Calculated properties

Crystal	Symmetry	Theory	Result	expt.
Cs1 Lu1 O8 Se2	P-3	DFT-r2SCAN	bulk modulus K 16 GPa	-
Ba1 Br6 Sn1	C2/m	r2SCAN+rVV10	VB1–VB2 splitting 0.44 eV	-
O4 Sc1 V1 Zn1	C2/m	DFT-HSE06	theoretical energy gap 2.61 eV	-
Ni1 O6 Sc1 Sr3	C2/c	DFT-HSE06	theoretical energy gap 2.24 eV	-
Mg1 O1 Sc3	Cm	DFT-r2SCAN	R at λ = 450 nm 46 %; R at λ = 550 nm 51 %; R at λ = 633 nm 54 %; R at λ = 650 nm 54 %	-
Eu1 Se3 Zr1	Pnma	DFT-r2SCAN	average volume per atom 25.4 A^3/atom	volume 24.99 Å³/atom (diffraction)
Cs2 Fe1 Te3	Cmcm	r2SCAN+rVV10	magnitude of the Fe spin magnetic moment with spin-orbit coupling 3.44 μ_B	-
Al8 Ba1 Sr3	R3m	DFT-r2SCAN	main component V_zz of the EFG tensor at Ba -0.52 ×10²¹ V/m²; Ba-site field-gradient asymmetry parameter 0.00; magnitude of the Ba quadrupole coupling constant 2.98 MHz; highest pure quadrupole resonance frequency of barium 1.49 MHz	-